First-principles data

- orthorhombic Fe₂Co₂AlB₄ (Immm): r²SCAN net magnetic moment 0.00 μB per atom
- BaY2Si3O10 (P21/m): HSE net magnetic moment 0.00 μB per atom
- monoclinic Co₃Mn₅O₁₆ (Cm): r2SCAN+U net magnetic moment 0.08 μB per atom
- orthorhombic carbon (Immm): Boltzmann equation in r2SCAN+rVV10 share of the lattice thermal conductivity that is tunnelling between modes at 300 K by the Boltzmann equation in r2SCAN 0.20 %, mean width of the phonons, as a share of their frequency, at 300 K by the Boltzmann equation in r2SCAN 0.13 %, mean lattice thermal conductivity at 300 K by the Boltzmann equation in r2SCAN 87.51 W/(m K) [experimental value: C (Fd-3m): thermal conductivity 2400 W/(m K) (single crystal, 295 K)]
- MgNb2N3 (P6322): r²SCAN density 6.77 g/cm³, energy above competing phases -90 meV/atom, cohesive energy 6.20 eV/atom, states at Fermi level 0.01 per eV per atom
- orthorhombic YIn₂S₄ (Imma): r2SCAN+rVV10 bulk modulus 63 GPa
- orthorhombic PtGeSe (Pca2₁): r2SCAN+rVV10 net magnetic moment 0.00 μB per atom
- cubic ScZr₃C₄ (Pm3̄m): r²SCAN spin polarisation of the current, negative for the minority spin 0.00 %, lowest plasma frequency of any direction 4.92 eV, highest plasma frequency of any direction 4.92 eV, resistivity times mean free path 13.7 10⁻¹⁶ Ω m², resistivity times mean free path, along the best axis 13.7 10⁻¹⁶ Ω m², resistivity times mean free path, along the worst axis 13.7 10⁻¹⁶ Ω m²
- Zr2CoGa8 (P4/mmm): r²SCAN volume 16.3 Å³ per atom
- trigonal WAs₂Te₂ (P3m1): TASK calculated excess of the least direct gap over the band gap in TASK 0.19 eV
- orthorhombic HfGeTe₄ (Cmc2₁), temperature: 300: HSE06+D3 lattice thermal conductivity in its best direction at 300 K by the Boltzmann equation in HSE06 6.57 W/(m K), mean lattice thermal conductivity with one isotope of each element at 300 K by the Boltzmann equation in HSE06 3.85 W/(m K), share of the heat-carrying phonons' scattering that is by four-phonon collisions at 300 K by the Boltzmann equation in HSE06 3.7 %, free path beyond which half of the heat is carried at 300 K by the Boltzmann equation in HSE06 47.5 nm, lattice thermal conductivity along a at 300 K by the Boltzmann equation in HSE06 6.57 W/(m K), lattice thermal conductivity along b at 300 K by the Boltzmann equation in HSE06 1.70 W/(m K)
- orthorhombic ordered Hf₀.₅Ti₀.₅O₂ (Pca2₁): r²SCAN volume 11.2 Å³ per atom
- orthorhombic BiSn₂Te₃ (Cmcm): vdW-DF-cx volume 30.7 Å³ per atom
- gamma-BIBO: r²SCAN bulk modulus 145 GPa [experimental value: BiB3O6 (C2): bulk modulus 38 GPa (high-pressure powder XRD)]
- SrAl2Te4 (I422): r2SCAN+rVV10 density 4.68 g/cm³, energy above competing phases 14 meV/atom, cohesive energy 3.76 eV/atom
- BaAg4Cd (Cmmm): GGA-PBEsol bulk modulus 66 GPa
- rhombohedral Ti₆Be₂BC₆ (R3̄m), (0001) surface plane: GGA-PBEsol work function 4.27 eV
- hexagonal elemental tantalum (P6/mmm): r²SCAN net magnetic moment 0.00 μB per atom
- BaRe2O8 (P31m): r²SCAN formation energy -2.21 eV per atom
- PtSc6N4 (I4/mmm): r²SCAN bulk modulus 168 GPa
- karrooite (magnesium dititanate), (100) surface plane: r2SCAN+rVV10 surface energy 1.16 J/m²
- rhombohedral Cu₄Re₆Te₃S₈ (R3̄c): an optimally tuned hybrid with spin-orbit coupling calculated band gap 1.51 eV
- orthorhombic LiFe₂CrV₂O₈ (C222₁): r2SCAN+U formation energy -2.22 eV per atom
- hexagonal Y₃N₂Cl (P6₃/mmc): r²SCAN root-mean-square Fermi velocity 4.47 10⁵ m/s, plasma frequency along a 3.44 eV, plasma frequency along b 3.44 eV, plasma frequency along c 1.35 eV